Formula & Space group & System & Method & Remark & Result & experiment \\
\hline
ordered Ba0.5Sr0.5MgSi0.5Ge0.5 & Imm2, No. 44 & - & optB88-vdW & doubtful: it includes the strain energy of another functional's geometry & formation energy -0.52 eV per atom & - \\
EuCoGe3 & I4mm & - & r²SCAN & - & formation energy -0.46 eV per atom & - \\
MgZn4Se3Te2 & R3m & +2% biaxial strain in the (0001) plane & PBEsol & - & mean atomic volume 26.1 A^3/atom & - \\
rock-salt KF & - & (111) in-plane biaxial strain of -1.6% & r²SCAN & - & mean atomic volume 18.5 A^3/atom & unstrained KF (Fm-3m): volume = 19.11 Å³/atom (diffraction) \\
NbRu3Co2 & P-6m2 & - & PBEsol & - & net magnetic moment μ 0.37 Bohr magnetons per atom & - \\
YScAu2Ga2 & P-3m1 & - & PET-OMAD-S (machine-learned potential) & - & elastic modulus C44 41.13 GPa; Hill-averaged Poisson ratio 0.288; longitudinal acoustic velocity (polycrystalline average) 4.105 km/s; isotropic aggregate VS 2.242 km/s; θD from the mean sound velocity 278.8 K & - \\
Al8CoTi2 & P4/mmm, No. 123 & - & r²SCAN & - & mean atomic volume 15.2 A^3/atom & - \\
AgIn2Ni3 & P6/mmm, No. 191 & - & AM05 & - & mean atomic volume 16.4 A^3/atom & - \\
Fe2SnGe & Fm-3m & on the lattice of Fe2AlGe & WC & - & density of electronic states g(E) within roughly 0.2 eV on either side of the Fermi level 0.567 states/eV per atom; mean Fermi speed 1.834 10⁵ m/s; largest atomic spin magnetic moment 0.000 Bohr magnetons & - \\
MoN2 & P-6m2 & at 8 GPa & TASK & - & calculated bandgap 1.16 eV & - \\
NiCoRh4La2B2 & I4/mmm, No. 139 & - & r²SCAN & - & net magnetic moment μ 0.07 Bohr magnetons per atom & - \\
Sn2Sb2Te3Se2 & Cm, No. 8 & - & PBEsol+D3(BJ) & - & mean atomic volume 28.8 A^3/atom & - \\